Calculations on Cs1 F2 H1 O2 Tc1 [#62] with r²SCAN yield a largest local moment of 1.47 μB, a saturation magnetic polarisation Js of 0.00 T and an energy advantage of parallel spin alignment over the best alternative arrangement of -211 meV per magnetic atom.

With r2SCAN+rVV10, we obtain for Ca3Mn2ZnP4 [P3m1] a largest local moment of 3.89 μB, a saturation magnetic polarisation Js of 0.00 T and an energy advantage of parallel spin alignment over the best alternative arrangement of -371 meV per magnetic atom.

Calculations on Cd1 I7 Mn1 W1 [#5] with r2SCAN+U+rVV10 yield a largest local moment of 4.60 μB, a saturation magnetic polarisation Js of 0.00 T and an energy advantage of parallel spin alignment over the best alternative arrangement of -82.9 meV per magnetic atom.

Calculations on Pt1 Si1 U1 [#63] with r²SCAN yield a largest local moment of 2.25 μB, a saturation magnetic polarisation Js of 0.00 T, a spin polarization ratio at the Fermi energy (absolute value) of 0.0 % and an energy advantage of parallel spin alignment over the best alternative arrangement of -14 meV per magnetic atom. As measured, Pt1 Si1 U1 (alloy, Imma) has an ordered moment of 1.3 μB (for U, 1.5 K, neutron powder diffraction).

With r2SCAN+rVV10, we obtain for TlCrTe2 [P-3m1] (remark: the magnetic order is undecided) a largest local moment of 3.25 μB, a saturation magnetic polarisation Js of 0.00 T, a spin polarization ratio at the Fermi energy (absolute value) of 0.0 % and an energy advantage of parallel spin alignment over the best alternative arrangement of -1 meV per magnetic atom.

Calculations on NiFe3O5F [C2] with r2SCAN+U yield a largest local moment of 3.89 μB, a saturation magnetic polarisation Js of 0.00 T and an energy advantage of parallel spin alignment over the best alternative arrangement of -200 meV per magnetic atom.

With r²SCAN, we obtain for Co4 Mg1 Y1 [#216] a largest local moment of 1.72 μB, a saturation magnetic polarisation Js of 0.75 T, a spin polarization ratio at the Fermi energy (absolute value) of 65 % and an energy advantage of parallel spin alignment over the best alternative arrangement of 68 meV per magnetic atom. Measurements on it find an ordered moment of 1 μB (for Co, spontaneous magnetization per Co atom).

Calculations on Co1 Li1 N2 Y1 [#14] with r²SCAN yield a largest local moment of 2.02 μB, a saturation magnetic polarisation Js of 0.00 T and an energy advantage of parallel spin alignment over the best alternative arrangement of -120 meV per magnetic atom.